r²SCAN shifted to the HSE06 gap gives RbLa(NH2)4 (space group C2/c, No. 15) a refractive index at 589 nm (at 48° from a) of 1.65, a refractive index at 589 nm (at 21° from c) of 1.68 and a refractive index at 589 nm (along b) of 1.70.
r²SCAN+rVV10 shifted to the HSE06 gap gives Rb2Ag2US4 (space group C2/m) a refractive index at 589 nm (nearly perpendicular to the ab plane) of 2.21, a refractive index at 589 nm (at 7° from a) of 2.43 and a refractive index at 589 nm (along b) of 2.46.
r²SCAN shifted to the HSE06 gap gives Rb2BaAs2O6 (space group C2/m) a refractive index at 589 nm (along b) of 1.72, a refractive index at 589 nm (at 13° from a) of 1.73 and a refractive index at 589 nm (at 20° from c) of 1.78.
r²SCAN+rVV10 shifted to the HSE06 gap gives Cs2CuCl3 (space group C2/c, No. 15) a refractive index at 589 nm (at 16° from a) of 1.68, a refractive index at 589 nm (at 41° from c) of 1.73 and a refractive index at 589 nm (along b) of 1.73.
r²SCAN shifted to the HSE06 gap predicts that Li3Sc2(PO4)3 (space group P21/c) has a refractive index at 589 nm (along b) of 1.63, a refractive index at 589 nm (at 20° from a) of 1.64 and a refractive index at 589 nm (at 56° from c) of 1.65.
r²SCAN+U shifted to the HSE06 gap predicts that CoTiF6 (space group R-3, No. 148) has a refractive index at 589 nm (across c) of 1.64 and a refractive index at 589 nm (along c) of 1.65.
r²SCAN+rVV10 shifted to the HSE06 gap gives K3ErY2Se6 (space group C2/m, No. 12) a refractive index at 589 nm (perpendicular to the ab plane) of 2.29, a refractive index at 589 nm (along a) of 2.45 and a refractive index at 589 nm (along b) of 2.45.
r²SCAN shifted to the HSE06 gap gives Ba3In2PuO9 (space group P-3m1, No. 164) a refractive index at 589 nm (across c) of 2.18 and a refractive index at 589 nm (along c) of 2.19.
r²SCAN+U+rVV10 shifted to the HSE06 gap gives C6H13Cl2Fe2NO11 (space group Cc, No. 9) a refractive index at 589 nm (along a) of 1.65, a refractive index at 589 nm (along b) of 1.70 and a refractive index at 589 nm (perpendicular to the ab plane) of 1.70.
r²SCAN+rVV10 shifted to the HSE06 gap predicts that C12H22Er2O23 (space group P1) has a refractive index at 589 nm (at 22° from c) of 1.58, a refractive index at 589 nm (at 35° from b) of 1.62 and a refractive index at 589 nm (at 43° from a) of 1.63.
In the lab, Zn(NH3)2Cl2 (Imma) shows a refractive index of 1.63 (at 589 nm, greatest principal value). In the lab, Zn(NH3)2Cl2 (Imma) shows a refractive index of 1.598 (powder, at 589 nm, least principal value, grain immersion in white light). r²SCAN+rVV10 shifted to the HSE06 gap predicts that Zn(NH3)2Cl2 (space group Ima2, No. 46) has a refractive index at 589 nm (along a) of 1.64, a refractive index at 589 nm (along b) of 1.67 and a refractive index at 589 nm (along c) of 1.69.
r²SCAN shifted to the HSE06 gap gives Li3CeNp2Se6 (space group C2/m, No. 12) a refractive index at 589 nm (perpendicular to the ab plane) of 2.62, a refractive index at 589 nm (along b) of 2.94 and a refractive index at 589 nm (along a) of 3.68.